Within revTPSS, ScAcTeO6 in P312, No. 149 (uniaxially strained by +2% along [0001]) is found to have an energy relative to the unstrained cell of 1.722 meV/atom and a uniaxial stress, positive in tension of 2.132 GPa.
Re2V in I4/mmm, No. 139 was studied in DFT-PBEsol, where its formation energy equals -0.2 eV/atom.
γ-caesium lead iodide was studied in hybrid DFT (HSE06), where its lowest optical phonon at the zone centre (negative if imaginary) equals 14.75 cm⁻¹.
Within DFT (r2SCAN), ordered Ga0.5In0.5P in C2/m, No. 12 is found to have a mean distance from In to its 4 nearest neighbours of 2.589 Å.
HfSn2SiO8 in Cmmm, No. 65 was studied in DFT (LDA), where its theoretical band gap equals 2.5 eV.
In experiments on unstrained Sn (beta-Sn, body-centred tetragonal, I41/amd), the highest zone-centre phonon is 125.1 cm⁻¹ (300 K, Raman scattering). Within PET-OMAD-S (machine-learned potential), β-elemental tin in I41/amd, No. 141 (-1% isotropic strain within the (110) plane) (remark: without LO-TO splitting) is found to have a highest zone-center phonon frequency of 132 cm-1.
Zr2N in R-3m, No. 166 was studied in hybrid DFT (HSE06), where its density of states within about 0.2 eV of the Fermi level equals 0.569 states/eV per atom and its mean Fermi velocity equals 5.002 10⁵ m/s.
LuTa2Ge2 in I4/mmm was studied in DFT (r2SCAN), where its density equals 11.95 g/cm³, its mean distance to the nearest neighbour equals 2.647 Å, its lattice constant a equals 3.999 Å, its lattice constant c equals 11.86 Å and its mean distance from the Lu site to its 8 nearest neighbours equals 3.075 Å.